Computed values

Compound, Symmetry, System, Functional, Atomic volume [Å³ per atom], experiment
NiAs-type MgTe, -, +4.5% equibiaxial strain in (0001), TPSS, 28.3, unstrained MgTe (P63mc): volume 33.00 Å³/atom (diffraction)
Ir2Nb3, P4/mmm, -, DFT (PBEsol), 16.0, -
chalcopyrite CdSiAs2, -, at p = 1 GPa, DFT (PBEsol), 23.4, -
C14Cl8S2, P21/c, -, r²SCAN+D3(BJ), 17.2, -
NiCo2Ti3Si3, Cm, -, DFT (PBEsol), 14.1, -
Ni2Pd2TiHf2Sb4, Pm, at p = 8 GPa, PET-OMat-S (machine-learned potential), 18.2, -
zinc-blende BeS, -, -2% equibiaxial strain in (001), vdW-DF3-opt2, 14.0, -
HfTi3P2, I4mm, -, DFT (PBEsol), 15.0, -
Ge7C, P-43m, -, GFN1-xTB (tight binding), 21.3, -
CoCaGe, Pnma, at p = 6 GPa, DFT (PBEsol), 15.9, -
Lu2Sr3O5Te, P4/mmm, -, DFT (PBEsol), 18.5, -
ordered Sc4.5Al1.5N, P-3m1, at p = 16 GPa, DFT (PBEsol), 15.7, -